Formula & Space group & Case & Functional & Remark & Result & expt. \\
\hline
TaNbVWTe8 & Cm, no. 8 & (100) in-plane biaxial strain of +4.5%, no out-of-plane cell relaxation & r²SCAN+rVV10 & - & average distance from each atom to its closest neighbor 2.785 Å; shortest V–neighbor distance in the first coordination shell 2.784 Å; longest V bond length in the first coordination shell 2.791 Å & - \\
C4H10N2S4 & P21/c & at 8 GPa & r²SCAN+D3(BJ) & doubtful: the k-mesh, or the interpolation on it, may be too coarse & lattice parameter along the a axis 3.023 Å; b-axis length 9.672 Å; cell length c 11.79 Å; calculated density 2.072 g/cm^3; dilatation ΔV/V -29.69 % & - \\
Sr3NbN3 & Cmcm, no. 63 & in the Ca3NbN3 lattice & DFT (PBEsol) & - & average distance from each atom to its closest neighbor 2.160 Å; average Sr-site bond length (first coordination sphere) 2.542 Å & - \\
Hf4CO & I41md, no. 109 & - & r2SCAN meta-GGA & - & calculated density 13.04 g/cm^3; average distance from each atom to its closest neighbor 2.234 Å; lattice parameter along the a axis 7.588 Å; cell length c 6.564 Å; ⟨d⟩ from the O site to its 6 NNs 2.256 Å & - \\
Cd5Se4Te & R3m & - & r2SCAN meta-GGA & - & calculated density 5.545 g/cm^3; average distance from each atom to its closest neighbor 2.672 Å; lattice parameter along the a axis 4.400 Å; cell length c 53.88 Å; ⟨d⟩ from the Cd site to its 4 NNs 2.696 Å & - \\
Ga2AlB2Sb5 & R3m, no. 160 & - & DFT (PBEsol) & - & cell volume per atom 24 Å³ per atom & - \\
ordered HfSi0.5Ge0.5O4 & I-4m2, no. 119 & - & TPSS & - & calculated minimum direct band gap 4.630 eV & - \\
anti-CdCl2-type Y2C & - & - & r2SCAN meta-GGA & - & cell volume per atom 23 Å³ per atom & volume 22.71 Å³/atom (diffraction) \\
HfZr2Pd4As4 & Pm, no. 6 & ε_[001] = +0.75%, uniaxial & r2SCAN meta-GGA & - & strain energy 0.507 meV atom⁻¹; uniaxial normal stress (compression negative) 1.245 GPa & - \\
MnTe2 & P63mc, no. 186 & in the TiTe2 lattice & r²SCAN+rVV10 & - & net magnetic moment μ 1.0 μB per atom & - \\
ScInGaAlAs4 & Pm, no. 6 & at 0.5 GPa & AM05 & - & electron effective mass 0.09 mₑ & - \\
AgAuB2S4 & I-4, no. 82 & - & PET-MAD-S 1.6 (machine-learned potential) & - & formation energy per atom -0.3 eV per atom & - \\
SrCuIn3 & I4mm, no. 107 & - & HSEsol & - & lowest zone-center optical phonon frequency (negative if imaginary) 67.46 cm-1 & - \\
Hf2Zr2O & P4/mmm & - & SevenNet-0 (machine-learned potential) & - & isotropic shear modulus μ (Hill approximation) 59.22 GPa; Young's modulus (Voigt–Reuss–Hill average) 156.8 GPa; C11 248.1 GPa; C12 106.9 GPa; C13 105.8 GPa; C33 205.2 GPa & - \\
ScAlCl6 & - & two-dimensional crystal, +0.75% in-plane biaxial strain & HSE06 hybrid DFT & - & calculated minimum direct band gap 5.369 eV & - \\
Hf2Re3Fe & R-3m, no. 166 & - & MACE-MPA-0 (machine-learned potential) & - & lowest zone-center optical phonon frequency (negative if imaginary) 75.12 cm-1 & - \\
BaZn2Bi2 & I4/mmm, no. 139 & - & MACE-MPA-0 (machine-learned potential) & - & cell volume per atom 29 Å³ per atom & - \\
Sn3ZnSe4 & R-3m, no. 166 & - & HSE06 hybrid DFT & - & formation energy per atom -0.4 eV per atom & - \\
Pd4AuCuSn4 & Pm, no. 6 & ε_[010] = +3.6%, uniaxial & MS-B86bl & - & average DOS within approximately ±0.2 eV of the Fermi level 0.350 states/eV per atom & - \\
Pb2HgZnSe4 & Pmmm & - & r2SCAN meta-GGA & - & calculated density 8.067 g/cm^3; average distance from each atom to its closest neighbor 2.836 Å; lattice parameter along the a axis 4.104 Å; b-axis length 5.802 Å; cell length c 8.613 Å; ⟨d⟩ from the Hg site to its 6 NNs 3.138 Å & - \\
Ag2InSn & P21/m, no. 11 & - & HSE06 hybrid DFT & doubtful: it relaxed to a cell whose proportions differ from the given one's by over 8% & average DOS within approximately ±0.4 eV of the Fermi level 0.295 states/eV per atom & - \\
BC2V6 & R-3, no. 148 & -1% isotropic strain within the (0001) plane & r2SCAN meta-GGA & - & lattice parameter along the a axis 4.968 Å; cell length c 13.66 Å; calculated density 5.811 g/cm^3; average distance from each atom to its closest neighbor 2.025 Å; shortest B–neighbor distance in the first coordination shell 2.061 Å; longest B bond length in the first coordination shell 2.061 Å & - \\
Heusler TiCo2Al & Fm-3m & +2% uniaxial strain along [001] & SevenNet-0 (machine-learned potential) & - & cell volume per atom 12 Å³ per atom & - \\
Sr3CoBi2O9 & P-3m1 & - & DFT (PBEsol) & - & average DOS within approximately ±0.4 eV of the Fermi level 0.344 states/eV per atom; DOS spin polarization near EF -69.91 %; highest spin moment of any atom 0.981 μB & - \\